Simulation summary

1. ErVO4 [I-4m2, no. 119]: r²SCAN density of states within about 0.2 eV of the Fermi level 0.861 states/eV per atom, spin polarisation near the Fermi level -95.62 %, largest spin moment on one atom 2.978 μB
2. Pd3NiGe4 [Pm, no. 6], at 7.5 GPa: GGA-PBE density of states within about 0.2 eV of the Fermi level 0.287 states/eV per atom
3. MoSnSe4 [P-6m2, no. 187]: r2SCAN+rVV10 density of states within about 0.2 eV of the Fermi level 0.266 states/eV per atom
4. Pt3SSe5 [P3m1]: rev-vdW-DF2 density of states within about 0.2 eV of the Fermi level 0.215 states/eV per atom
5. Hf3Se4Te2 [P-3m1]: LDA density of states within about 0.2 eV of the Fermi level 0.183 states/eV per atom
6. NbPtSSe3 [P3m1, no. 156], on the lattice of VPtSSe3: RPBE density of states within about 0.2 eV of the Fermi level 0.523 states/eV per atom
7. Ti2MoN3 [P-3m1]: GGA-PBEsol density of states within about 0.2 eV of the Fermi level 0.504 states/eV per atom
8. Cu2Sb-type Fe2As: GGA-PBE density of states within about 0.2 eV of the Fermi level 0.921 states/eV per atom, spin polarisation near the Fermi level -71.15 %, largest spin moment on one atom 2.499 μB; vs measured: ordered moment = 1.28 μB (for Fe, 290 K, Fe I site)
9. AuBi3 [P4/mmm], at 1 GPa: PBE+D3(BJ) density of states within about 0.2 eV of the Fermi level 0.462 states/eV per atom, mean Fermi velocity 10.97 10⁵ m/s
10. ZrNb3Mo2C3 [P3m1, no. 156]: revTPSS density of states within about 0.2 eV of the Fermi level 0.494 states/eV per atom
11. cuprostibite (Cu2Sb), +1.5% biaxial strain in the (001) plane: PBE+rVV10L density of states within about 0.2 eV of the Fermi level 0.318 states/eV per atom
12. IrMoO5 [Amm2, no. 38], +1.6% biaxial strain in the (001) plane: GGA-PBEsol density of states within about 0.2 eV of the Fermi level 0.295 states/eV per atom, mean in-plane stress, positive in tension 8.407 GPa
13. RhAl2Ni [P3m1, no. 156]: GGA-PBE density of states within about 0.2 eV of the Fermi level 0.645 states/eV per atom, mean Fermi velocity 3.761 10⁵ m/s, Drude plasma energy (mean over directions) 4.889 eV, Drude plasma energy (in the basal plane) 5.526 eV, Drude plasma energy (along c) 3.260 eV, resistivity times mean free path, ρλ (mean over directions) 9.696 10⁻¹⁶ Ω m²
14. CdIn2SnO6 [P-6m2]: r²SCAN density of states within about 0.2 eV of the Fermi level 0.093 states/eV per atom
15. α-Ti [P63/mmc, no. 194]: r²SCAN density of states within about 0.2 eV of the Fermi level 0.910 states/eV per atom, Drude plasma energy (mean over directions) 3.890 eV, Drude plasma energy (in the basal plane) 3.837 eV, Drude plasma energy (along c) 3.993 eV, resistivity times mean free path, ρλ (mean over directions) 12.14 10⁻¹⁶ Ω m², resistivity times mean free path, ρλ (in the basal plane) 13.11 10⁻¹⁶ Ω m²; vs measured: plasma energy = 2.52 eV (Drude fit by eye to infrared optical constants)
16. Pb2FeNbO6 [P4/mmm], on the lattice of Ba2FeNbO6: r²SCAN density of states within about 0.2 eV of the Fermi level 0.102 states/eV per atom, spin polarisation near the Fermi level -59.28 %, largest spin moment on one atom 4.072 μB; vs measured: unstrained PbFe0.5Nb0.5O3 (alloy, rhombohedral perovskite, R3): ordered moment = 0.8 μB (polycrystal, for Fe, 77 K, neutron diffraction)